DFT results

Task: estimate the r²SCAN+U result for Cu1 Er2 O14 S2 Se2 (space group P-1) (remark: 4f moments left out; the magnetic order is undecided).
Answer: maximum local magnetic moment 0.75 Bohr magnetons, saturation magnetization 0.04 T and magnetic energy difference ΔE = E_other − EFM (lowest-energy other order) 0.0 meV per magnetic atom

Q: What does a photovoltaic cell's simulation (drift-diffusion, with G0W0's gap and AMSET on r²SCAN's bands) give for Bi1 Na3 O4 (space group P2/c) (light: sun, lifetime: 1, gap: G0W0, bands: semilocal)?
A: The PCE under solar illumination is 0.87 %, the open-circuit photovoltage under sunlight is 2.32 V, the short-circuit current density Jsc normalized to solar irradiance is 5 mA/W and the solar cell fill factor in sunlight is 72 %.

Q: What does HSE give for Ag1 Al1 Mg2 Te4 (space group I-42m)?
A: The calculated band gap Eg is 2.68 eV.

Task: estimate the r²SCAN+U+rVV10 result for EuMoO4 (space group I41/a).
Answer: modulus of rigidity (G) 39 GPa and Young's modulus (Y) 100 GPa

Task: estimate the r²SCAN result for Fe3B2 (space group P4/mbm).
Answer: V/N 8.8 Å3/atom

As measured, Sr2CdTeO6 (P21/c) has a band gap of 3.8 eV (powder, diffuse reflectance).
Task: estimate the HSEsol result for double perovskite Sr2CdTeO6.
Answer: calculated band gap Eg 3.74 eV

Q: What does the RPA on formation and cohesion (on r²SCAN's orbitals) give for ZrSiO4 (space group I41/amd)?
A: The E_coh (RPA) is 6.78 eV per atom.

Task: estimate the r²SCAN result for La1 Na3 O3 (space group Pm-3m).
Answer: K0 79 GPa

Task: estimate the HSE result for Hf1 O4 Sn1 (space group Cmmm).
Answer: calculated Eg^dir 4.11 eV and calculated Eg (with SOC) 4.12 eV

Task: estimate the r²SCAN+U result for O4 Ta1 Ti1 (space group I4_1md).
Answer: K0 225 GPa

Q: What does r²SCAN give for Fe5 Ni2 (space group I4/mmm)?
A: The maximum local magnetic moment is 2.90 Bohr magnetons, the saturation magnetization is 2.21 T, the absolute spin polarisation at the Fermi level is 57 % and the magnetic energy difference ΔE = E_other − EFM (lowest-energy other order) is 35 meV per magnetic atom.

Task: estimate the r²SCAN result for the Ge1 Os1 (221) surface (space group P2_13) (remark: may be polar).
Answer: surface formation energy 1.84 J/m2

Q: What does HSE give for N2 Te1 Th2 (space group I4/mmm)?
A: The calculated Eg^dir is 2.38 eV.

Task: estimate the r²SCAN+rVV10 result for K2 Li1 Sb1 (space group Cmcm).
Answer: total magnetic moment per atom 0.00 μB/atom

Task: estimate the r²SCAN result for bismuth oxytelluride (space group I4/mmm).
Answer: total magnetic moment per atom 0.00 μB/atom

Task: estimate the r²SCAN result for Ca1 Rh4 Y1 (space group F-43m).
Answer: calculated band gap Eg 0.00 eV